Computed values

r2SCAN run on CdZnSSe [P3m1, no. 156], -2.4% (0001) biaxial strain, out-of-plane dimension fixed finished: calculated smallest direct gap = 1.728 eV; vs expt.: Cd0.5Zn0.5S0.5Se0.5 (wurtzite, P63mc): band gap = 2.45 eV (film, 300 K, optical transmission)
HSE06 run on V2O5 [Pmmn, no. 59], cell parameters taken from Ta2O5 finished: calculated smallest direct gap = 2.470 eV; vs expt.: unstrained V2O5 (Pmmn): smallest direct gap = 2.3 eV (powder, diffuse reflectance)
mBJ run on Mg4Se3Te [Cm, no. 8], uniaxial strain ε = -0.5% along [010] finished: calculated smallest direct gap = 3.198 eV
HSE06 run on Cu2SiS3 [Cmc2_1, no. 36] finished: calculated smallest direct gap = 2.738 eV; vs expt.: Cu2SiS3 (Cc): band gap = 2.56 eV (powder)
PBE0 run on Li2CdCl2Br2 [Cmmm] finished: calculated smallest direct gap = 5.185 eV
HSE06 run on Cs2SeF2Cl4 [I4/mmm, no. 139], uniaxial strain ε = +0.75% along [110] finished: calculated smallest direct gap = 3.798 eV
M08-SO run on wurtz-stannite Cu2CdSiSe4, uniaxial strain ε = +1% along [010] finished: calculated smallest direct gap = 3.704 eV
DD-PBE0+SOC run on chalcopyrite MgSiP2, cell parameters taken from CdSiP2 finished: calculated smallest direct gap = 2.197 eV; vs expt.: unstrained MgSiP2 (chalcopyrite, I-42d): band gap = 2.34 eV (UV-vis-NIR transmittance)